{"formula": "B3AlP3As", "sg": "Pmm2, no. 25", "xc": "r2SCAN", "polycrystalline transverse sound velocity [km s⁻¹]": 5.688, "Debye characteristic temperature from elastic data [K]": 772.6}
{"formula": "Ni5Co", "sg": "P-62m, no. 189", "xc": "PBEsol", "polycrystalline transverse sound velocity [km s⁻¹]": 3.193, "Debye characteristic temperature from elastic data [K]": 487.6}
{"formula": "Rh3RuZr2Hf2", "sg": "P1, no. 1", "xc": "MACE-MPA-0 (machine-learned potential)", "polycrystalline transverse sound velocity [km s⁻¹]": 1.717, "Debye characteristic temperature from elastic data [K]": 221.0}
{"formula": "SnHgAg2S2Se2", "sg": "C2, no. 5", "xc": "PET-OMat-S (machine-learned potential)", "polycrystalline transverse sound velocity [km s⁻¹]": 1.569, "Debye characteristic temperature from elastic data [K]": 174.8}
{"formula": "Na2BrI", "sg": "R-3m, no. 166", "xc": "PBEsol+D3", "polycrystalline transverse sound velocity [km s⁻¹]": 1.790, "Debye characteristic temperature from elastic data [K]": 194.5}
{"formula": "CoAg2Sr2O2Se2", "sg": "I4/mmm, no. 139", "xc": "PBEsol", "polycrystalline transverse sound velocity [km s⁻¹]": 2.206, "Debye characteristic temperature from elastic data [K]": 283.7}
{"formula": "PdMn", "sg": "P4/mmm", "xc": "PBEsol", "polycrystalline transverse sound velocity [km s⁻¹]": 2.861, "Debye characteristic temperature from elastic data [K]": 394.3}
{"formula": "AlTa2HfC4", "sg": "P1, no. 1", "case": "58% unlike-species pairs, P1 ordering", "xc": "PET-MAD-S 1.6 (machine-learned potential)", "polycrystalline transverse sound velocity [km s⁻¹]": 3.935, "Debye characteristic temperature from elastic data [K]": 580.8}
{"formula": "HfAg2Cs2Se4", "sg": "C222, no. 21", "xc": "r2SCAN", "polycrystalline transverse sound velocity [km s⁻¹]": 1.512, "Debye characteristic temperature from elastic data [K]": 157.3}
{"formula": "Sn3NiRu2", "sg": "Cmmm, no. 65", "case": "at the lattice parameters of Fe2NiSn3", "xc": "PBEsol", "polycrystalline transverse sound velocity [km s⁻¹]": 2.758, "Debye characteristic temperature from elastic data [K]": 359.4}
{"formula": "Pd3Ni4", "sg": "I4/mmm, no. 139", "xc": "r2SCAN", "polycrystalline transverse sound velocity [km s⁻¹]": 2.656, "Debye characteristic temperature from elastic data [K]": 381.8}
{"formula": "Mn4NbTi3", "sg": "C2/m, no. 12", "xc": "PET-OMat-S (machine-learned potential)", "polycrystalline transverse sound velocity [km s⁻¹]": 3.036, "Debye characteristic temperature from elastic data [K]": 425.1}
{"formula": "NbS2", "sg": "Pa-3, no. 205", "expt.": "NbS2 (P63/mmc): Debye temperature 304 K (powder, calorimetric, relaxation calorimetry)", "xc": "LDA", "polycrystalline transverse sound velocity [km s⁻¹]": 2.451, "Debye characteristic temperature from elastic data [K]": 315.4}
{"formula": "AgAu2Y3Cd2Mg", "sg": "Ama2, no. 40", "xc": "PET-MAD-S 1.6 (machine-learned potential)", "polycrystalline transverse sound velocity [km s⁻¹]": 1.822, "Debye characteristic temperature from elastic data [K]": 214.9}
{"formula": "Cd3BeSeTe3", "sg": "Amm2, no. 38", "xc": "PBEsol", "polycrystalline transverse sound velocity [km s⁻¹]": 1.773, "Debye characteristic temperature from elastic data [K]": 191.7}
{"formula": "MgZnLa2In2", "sg": "Cmme", "xc": "PET-OMat-S (machine-learned potential)", "polycrystalline transverse sound velocity [km s⁻¹]": 1.685, "Debye characteristic temperature from elastic data [K]": 185.2}
{"formula": "Al3GaP3Sb", "sg": "R3m, no. 160", "xc": "HISS+SOC", "polycrystalline transverse sound velocity [km s⁻¹]": 3.827, "Debye characteristic temperature from elastic data [K]": 450.3}
{"formula": "Ag3AuIn8", "sg": "Ibam", "xc": "PET-MAD-S 1.6 (machine-learned potential)", "polycrystalline transverse sound velocity [km s⁻¹]": 1.228, "Debye characteristic temperature from elastic data [K]": 146.4}
{"formula": "Hf4CN2", "sg": "P1, no. 1", "case": "75% unlike-species pairs, P1 ordering", "xc": "MACE-MPA-0 (machine-learned potential)", "polycrystalline transverse sound velocity [km s⁻¹]": 3.036, "Debye characteristic temperature from elastic data [K]": 421.9}
{"formula": "Al5PAs4", "sg": "Imm2, no. 44", "xc": "PBEsol", "polycrystalline transverse sound velocity [km s⁻¹]": 3.432, "Debye characteristic temperature from elastic data [K]": 403.4}
{"formula": "ScBiSe3", "sg": "P21/m", "xc": "r2SCAN", "polycrystalline transverse sound velocity [km s⁻¹]": 1.586, "Debye characteristic temperature from elastic data [K]": 172.7}
{"formula": "Ir3Mn2Ge", "sg": "P-3m1, no. 164", "case": "at 6 GPa", "xc": "HSE06", "polycrystalline transverse sound velocity [km s⁻¹]": 2.613, "Debye characteristic temperature from elastic data [K]": 363.8}
{"formula": "AlCr6Si", "sg": "P4/mmm, no. 123", "xc": "r2SCAN", "remark": "doubtful", "polycrystalline transverse sound velocity [km s⁻¹]": 3.964, "Debye characteristic temperature from elastic data [K]": 557.3}
{"formula": "Y2S2Se", "sg": "C2, no. 5", "xc": "MACE-MPA-0+D3(BJ) (machine-learned potential)", "polycrystalline transverse sound velocity [km s⁻¹]": 2.550, "Debye characteristic temperature from elastic data [K]": 283.4}